First-principles data

formula; space group; case; expt.; method; remark; result
Ga₂NSb; P-4m2; -; -; r2SCAN; doubtful; density of states within about 0.2 eV of the Fermi energy 0.326 states/eV per atom
In₄Sb₃P; P-43m; -; -; PBEsol; -; "hardness (Vickers, empirical estimate) 3.388 GPa; longitudinal wave speed cL in a polycrystal 3.743 km s⁻¹; polycrystalline transverse sound velocity 2.015 km s⁻¹; elastic-constant Debye temperature TD 210.7 K"
ZnCdSeTe; R3m; ε_[1-100] = +0.5%, uniaxial; -; PBEsol; -; "strain energy per atom 0.087 meV atom⁻¹; uniaxial normal stress (compression negative) 0.278 GPa"
vacancy-ordered double perovskite SnCs₂Cl₆; -; ε_[001] = +0.8%, uniaxial; unstrained SnCs2Cl6 (Fm-3m): volume 30.78 Å³/atom (diffraction); r2SCAN+D3(BJ); -; cell volume per atom 30.6 A^3/atom
SnNbO₄; Cmmm; -; -; PBEsol; -; theoretical band gap 0.00 eV
Tl₃La; Pm-3m; in the LaIn₃ lattice; -; SCAN; doubtful; average band velocity magnitude at EF 6.750 10⁵ m/s
Ni3Cu3Sn2; R-3m; -; -; revPBE; doubtful: it includes the strain energy of another functional's geometry; ΔEf -0.03 eV/atom
C40 Sn₂Hf; -; biaxially strained by -1.2% in the (0001) plane; -; r2SCAN+SOC; -; "density of states within about 0.2 eV of the Fermi energy 0.383 states/eV per atom; average in-plane stress (σxx + σyy)/2 (tensile > 0) -3.026 GPa"
SnGe₂Si₃N₈; Pm; ε_[001] = -2%, uniaxial; -; PBE+D3(BJ); -; "strain energy per atom 3.284 meV atom⁻¹; uniaxial normal stress (compression negative) -4.287 GPa"
AlNiFeRu; F-43m; -; -; LDA; -; "density of states within about 0.2 eV of the Fermi energy 0.958 states/eV per atom; average band velocity magnitude at EF 2.169 10⁵ m/s; degree of spin polarisation around EF -58.30 %; maximum local spin moment 2.791 Bohr magnetons"
scheelite-type KTcO4; I41/a; -; -; HSE06; -; theoretical lowest direct bandgap 4.753 eV
CaIn2Si2; P4mm; +1% biaxial strain in the (001) plane; -; PBEsol; -; "lattice parameter along the a axis 4.393 angstrom; c-axis lattice parameter 7.107 angstrom; mass per unit volume 3.946 g/cc; average distance from each atom to its closest neighbor 2.780 angstrom; shortest Si nearest-neighbour distance 2.692 angstrom; longest Si bond length in the first coordination shell 3.195 angstrom"